Compound & Symmetry & Case & expt. & Method & Remark & Result \\
\hline
Fe3Ge & - & (111) surface slab, thickness ≈ 8 Å & - & GGA-PBEsol & - & WF 4.78 eV \\
W4SSe7 & P3m1 & neutral Se-on-W antisite (site 1 of 4), 36-atom cell, from the pure elements & - & LDA & doubtful: it includes the strain energy of another functional's geometry & E_f 5.07 eV \\
GaMn & - & (110) surface slab, ≈9-Å-thick layer, film plane {100} in the underlying cubic frame, outermost Ga exchanged for Pt & - & revPBE & - & WF 4.65 eV \\
CuAu-ordered GaSb0.5As0.5 & - & - & - & r²SCAN & - & K0 65 GPa \\
Cu3KS2 & C2/m, no. 12 & - & a = 14.773, b = 3.946, c = 8.182 Å (single crystal, X-ray diffraction, on the paper's own axes), density = 4.46 g/cm³ (CsAg3S2 type, X-ray density, X-ray diffraction) & GGA-PBEsol & - & a 14.37 Å; b 3.828 Å; unit-cell edge length c 8.157 Å; density 4.726 g/cm^3; average distance from each atom to its closest neighbor 2.401 Å; conventional-cell β 113.0 degrees \\
TaBiSe4 & Cm, no. 8 & 2D slab, number of layers: 2 & - & LDA & - & WF 5.72 eV \\
WHfO4(001) slab & P2_1/c, no. 14 & 7.7 Å thick & - & LDA & - & specific surface energy 1.51 J/m2 \\
Ru (ruthenium) & Fm-3m, no. 225 & (001) slab, 20.7 Å thick & - & GGA-PBEsol & - & specific surface energy 3.49 J/m2 \\
Zn4CdMgO6 & Cm, no. 8 & - & - & vdW-DF-cx & - & calculated min. direct gap 0.883 eV \\
Sb4TeS5 & - & sheet & - & PBEsol+D3(BJ) & - & calculated bandgap 0.79 eV \\
Sn2GaAg9 & P-3m1, no. 164 & - & - & GGA-PBEsol & - & cell volume per atom 17.6 A^3/atom \\
GaAl3In8P12 & P1, no. 1 & - & - & GGA-PBEsol & - & average electron effective mass 0.10 m_0 \\
PtNiSi2 & P4mm & - & - & optB88-vdW & - & electronic DOS in a window of about ±0.4 eV centered on the Fermi energy 0.275 states/eV per atom \\
tetragonal YBa2Cu3O6 & P4/mmm & - & - & PW91 & doubtful: it includes the strain energy of another functional's geometry & enthalpy of formation -1.98 eV/atom \\
RbAsF6 (rubidium hexafluoroarsenate) & R-3, no. 148 & (11-20) slab, 3.8 Å thick & - & GGA-PBEsol & - & electron affinity 3.62 eV \\
WSiGe(010) slab & Pmmn, no. 59 & 4.0 Å thick & - & r²SCAN & - & electronic DOS in a window of about ±0.2 eV centered on the Fermi energy 0.990 states/eV per atom \\
AlIn2PAs2(010) slab & Cm, no. 8 & 4.1 Å thick & - & RPBE & - & electron affinity 3.39 eV \\
α-gadolinium dicarbide(110) slab & - & 7.8 Å thick & - & r2SCAN+rVV10 & not the ground state & electronic DOS in a window of about ±0.2 eV centered on the Fermi energy 0.273 states/eV per atom; spin polarisation near the Fermi level -1.88 %; largest single-site spin moment (m_max) 6.791 μ_B \\
anatase-type ZrO2 & I41/amd & (001) surface, 8.1 Å film & - & GGA-PBE & - & average distance from each atom to its closest neighbor 2.078 Å; extent of the slab's atomic coordinates along the surface normal 6.370 Å; smallest interatomic separation 2.072 Å \\
Bi2Li9Sb(001) slab & Immm, no. 71 & 21.0 Å thick & - & GGA-PBEsol & - & valence band maximum below the vacuum level 3.95 eV \\
NbScB2 & Pmn2_1, no. 31 & neutral Nb vacancy, 32-site supercell & - & GGA-PBE & - & electronic DOS in a window of about ±0.4 eV centered on the Fermi energy 0.580 states/eV per atom \\
Ga2CS & R3m, no. 160 & neutral interstitial H atom, 28-atom simulation cell, with respect to the elemental phases & - & LDA & doubtful: it includes the strain energy of another functional's geometry & E_f 0.23 eV \\
pyrite-type palladium diarsenide(001) slab & - & 6.0 Å thick & - & GGA-PBEsol & - & valence band maximum below the vacuum level 4.93 eV \\
fcc palladium & - & - & - & PBE+SOC & - & electronic DOS in a window of about ±0.2 eV centered on the Fermi energy 2.103 states/eV per atom; average band velocity magnitude at EF 2.812 10⁵ m/s \\